1. Ba3HfTi2O9 (#164): HSE theoretical largest gap near E_F 3.702 eV, theoretical electronic gap between occupied and empty levels 3.702 eV
2. GaAl6BN8 (#216), neutral point defect B_N (next to 1 B), supercell of 32 atoms: HSE (remark: doubtful: the moment doesn't fit the electron count, so bands are partly filled on this k-mesh) theoretical largest gap near E_F 0.564 eV, theoretical electronic gap between occupied and empty levels 0.000 eV, total spin moment per cell 1 μB, maximum spin magnetic moment on a single atom 0.309 μB
3. GeS2 (#122), point defect Ru_Ge, on 1 of 10 sublattice sites: HSE theoretical largest gap near E_F 1.554 eV, theoretical electronic gap between occupied and empty levels 1.554 eV [measured: undoped GeS2 (phase not stated): band gap 3.4 eV]
4. gahnite (ZnAl2O4): HSE theoretical largest gap near E_F 5.977 eV, theoretical electronic gap between occupied and empty levels 5.977 eV
5. SnGe4Se3Te2 (#8), neutral point defect Sn_Te (3-fold site), supercell of 30 atoms: AM05 theoretical largest gap near E_F 0.319 eV, theoretical electronic gap between occupied and empty levels 0.000 eV
6. ZrNbO4F (P2221), S substituting for O (next to 1 Nb), 1 in 16: GGA-PBEsol theoretical largest gap near E_F 2.054 eV, theoretical electronic gap between occupied and empty levels 2.054 eV
7. Rb2RhF6 (P-3m1): r²SCAN theoretical largest gap near E_F 2.101 eV, theoretical electronic gap between occupied and empty levels 0.393 eV
8. Zn7S4Te3 (#160): HSE theoretical largest gap near E_F 1.108 eV, theoretical electronic gap between occupied and empty levels 1.108 eV
9. wurtzite-kesterite Cu2ZnSiS4: HSE theoretical largest gap near E_F 3.059 eV, theoretical electronic gap between occupied and empty levels 3.059 eV [measured: Cu2ZnSiS4 (wurtz-stannite, Pmn21): band gap 2.99 eV (indirect, E perpendicular to c, extrapolated to 0 K)]
10. Ba3OS2 (#164), neutral point defect V_S, supercell of 24 atoms: r²SCAN (remark: doubtful: the moment doesn't fit the electron count, so bands are partly filled on this k-mesh) theoretical largest gap near E_F 1.582 eV, theoretical electronic gap between occupied and empty levels 0.000 eV
11. WO3 (P-421m), Al substituting for W, 1 in 8: r²SCAN theoretical largest gap near E_F 1.377 eV, theoretical electronic gap between occupied and empty levels 0.396 eV [measured: undoped WO3 (phase not stated): band gap 2.8 eV (orthorhombic)]
12. ZrGe2N4 (#160), point defect Al_Ge (3-fold site), on 1 of 8 sublattice sites: HLE17 theoretical largest gap near E_F 1.551 eV, theoretical electronic gap between occupied and empty levels 0.000 eV
13. YSc3In3N7 (Cm), Hg substituting for In (site 2 of 3), 1 in 9: HSE theoretical largest gap near E_F 2.425 eV, theoretical electronic gap between occupied and empty levels 0.000 eV
14. Cd6S5Se (P2/m), neutral Cd interstitial, 48-atom cell: HSE theoretical largest gap near E_F 0.861 eV, theoretical electronic gap between occupied and empty levels 0.000 eV
15. Ca2Bi2O7 (#74), point defect Ge_Bi (site 2 of 2), on 1 of 8 sublattice sites: CAM-B3LYP (remark: doubtful) theoretical largest gap near E_F 3.251 eV
16. K2LiBO3 (C2): DD-r²SCANH theoretical largest gap near E_F 7.998 eV, theoretical electronic gap between occupied and empty levels 7.998 eV
17. NiSeO4 (#63), point defect Te_Se, on 1 of 6 sublattice sites: HSE theoretical largest gap near E_F 3.612 eV, theoretical electronic gap between occupied and empty levels 3.612 eV, total spin moment per cell 12 μB, maximum spin magnetic moment on a single atom 1.754 μB
18. Ag2GeS3 (#8): r²SCAN+SOC theoretical largest gap near E_F 0.924 eV, theoretical electronic gap between occupied and empty levels 0.924 eV [measured: Ag2GeS3 (Cmc21): optical gap 2.04 eV (extrapolated as for an indirect gap, at an unstated temperature, by diffuse reflectance, on a polycrystalline sample)]
19. KVS2O8 (#148), neutral vanadium interstitial, supercell of 36 atoms: HSE theoretical largest gap near E_F 1.218 eV, theoretical electronic gap between occupied and empty levels 0.259 eV, total spin moment per cell 11 μB, maximum spin magnetic moment on a single atom 2.400 μB
20. HgCoC4N4S4 (#82), point defect B_C, x_B = 25%: GGA-PBEsol theoretical largest gap near E_F 0.968 eV, theoretical electronic gap between occupied and empty levels 0.000 eV
21. HfV2MoO10 (#31): DD-r²SCANH theoretical largest gap near E_F 4.420 eV, theoretical electronic gap between occupied and empty levels 4.420 eV
22. WZ InAs: CAM-B3LYP theoretical largest gap near E_F 2.842 eV, theoretical electronic gap between occupied and empty levels 2.842 eV [measured: InAs (wurtzite, P63mc): band gap 0.48 eV (nanostructure, 10 K, polarized photocurrent spectroscopy)]
23. α-Li7VN4: HSE theoretical largest gap near E_F 3.483 eV, theoretical electronic gap between occupied and empty levels 3.483 eV
24. K4InBr5 (#87), point defect Se_Br (next to 2 In and 4 K), on 1 of 20 sublattice sites: HSE theoretical largest gap near E_F 2.751 eV, theoretical electronic gap between occupied and empty levels 0.000 eV
25. ZrGeSeTe3 (#36), point defect P_Se, on 1 of 6 sublattice sites: vdW-DF3-opt1 theoretical largest gap near E_F 0.323 eV, theoretical electronic gap between occupied and empty levels 0.000 eV
26. Tl3PO4 (#173), point defect Sb_P, on 1 of 4 sublattice sites: HSE theoretical largest gap near E_F 3.262 eV, theoretical electronic gap between occupied and empty levels 3.262 eV
27. Zn5S2SeTe2 (Cm), I substituting for S (site 1 of 2), 1 in 6: DFT-LDA theoretical largest gap near E_F 1.002 eV, theoretical electronic gap between occupied and empty levels 0.000 eV
28. Rb4HCl2Br (P2/m), neutral Cl vacancy (site 2 of 2), 32-atom cell: HSE theoretical largest gap near E_F 2.834 eV, theoretical electronic gap between occupied and empty levels 0.719 eV, total spin moment per cell 1 μB, maximum spin magnetic moment on a single atom 0.016 μB
29. Cs2OsO2Cl4 (#139), point defect S_Cl, x_S = 6.25%: HSE theoretical largest gap near E_F 2.188 eV, theoretical electronic gap between occupied and empty levels 2.188 eV, total spin moment per cell 1 μB, maximum spin magnetic moment on a single atom 0.448 μB
30. CdHg3ZnS5 (Cm), neutral S vacancy (site 3 of 5), 30-atom cell: HSE theoretical largest gap near E_F 1.457 eV, theoretical electronic gap between occupied and empty levels 1.457 eV
31. Ba3Cr2S6 (#167), point defect Cs_Ba, on 1 of 12 sublattice sites: HISS (remark: not the ground state) theoretical largest gap near E_F 1.943 eV, total spin moment per cell 23 μB, maximum spin magnetic moment on a single atom 3.089 μB
32. SiSe2 (P21/c): r²SCAN+D4 theoretical largest gap near E_F 2.689 eV, theoretical electronic gap between occupied and empty levels 2.689 eV [measured: SiSe2 (phase not stated): band gap 2.4 eV]